Calculated properties

r2SCAN+U run on MnZnO3 (space group R3c) finished: density = 5.87 g/cm³, energy above competing phases = 84 meV/atom
PBE run on Nb2Ta4Si2B (space group Amm2) finished: net magnetic moment = 0.00 μB/atom
r2SCAN run on boric oxide (space group C2) finished: volume = 12.5 Å³/atom; vs experiment: B2O3 (P3121): volume = 9.05 Å³/atom (diffraction)
r2SCAN run on Be8BC3H (space group P4mm) finished: volume = 6.7 Å³/atom
r2SCAN run on Cu2IO6 (space group P42/mnm) finished: formation energy = -0.44 eV/atom
PBE run on LiAu (space group F-43m) finished: density = 6.52 g/cm³, cohesive energy = 2.41 eV/atom
r2SCAN run on vanadium monoselenide (space group P63/mmc) finished: largest atomic moment = 2.39 μB, magnetisation = 0.00 T, lead of parallel spins over the best other order = -239.6 meV per magnetic atom
r2SCAN+rVV10 run on CaAs3 (space group P-1) finished: net magnetic moment = 0.00 μB/atom
r2SCAN+U run on NaNbV2O6 (space group C2/m) finished: volume = 12.0 Å³/atom
PBE run on Pb6Cs (space group Fm-3) finished: formation energy = -0.03 eV/atom
r2SCANh run on OsRbCl6 (space group R-3) finished: formation energy = -1.10 eV/atom
r2SCAN+rVV10 run on BaP4 (space group I-4m2) finished: net magnetic moment = 0.00 μB/atom
r2SCAN linear response, Monte Carlo run on Fe3Ni3Se5S3 (space group Cm), transition: Curie finished: Curie temperature by linear response = 978 K
r2SCAN run on cubic potassium calcium fluoride finished: density = 2.63 g/cm³, energy above competing phases = 30 meV/atom, cohesive energy = 4.80 eV/atom; vs experiment: KCaF3 (Pnma): density = 2.67 g/cm³ (single crystal, laser host, lightly Yb-doped)
r2SCAN run on K3Nb3O12B2 (space group P31m) finished: density = 3.82 g/cm³, energy above competing phases = -12 meV/atom, cohesive energy = 6.16 eV/atom
HSE06 run on vacancy-ordered double perovskite ZrRb2I6 finished: calculated least direct gap = 2.54 eV
r2SCAN run on Ir3Hf (space group P63/mmc) finished: density = 20.33 g/cm³, cohesive energy = 7.72 eV/atom, states at Fermi level = 0.551 per eV per atom
r2SCAN+rVV10 run on CuMnO2F2 (space group Cmmm) finished: calculated band gap = 0.00 eV
r2SCAN, of the electrons alone, at long wavelengths run on Si3O5F2 (space group Ama2) finished: refractive index = 1.272, birefringence = 0.031
r2SCAN run on BeFeMnSi (space group I-4m2) finished: density = 6.04 g/cm³, cohesive energy = 4.27 eV/atom, states at Fermi level = 0.45 per eV per atom
r2SCAN run on InTlO2Cl2 (space group Pmm2) finished: formation energy = -1.24 eV/atom
r2SCAN+rVV10 run on TeSe2 (space group C2/m) finished: volume = 28.0 Å³/atom
PBE run on TiTa2O7 (space group C2/c) finished: density = 7.35 g/cm³, energy above competing phases = 33 meV/atom, cohesive energy = 7.21 eV/atom
r2SCAN run on RuFeNa2O6 (space group R3) finished: net magnetic moment = 0.00 μB/atom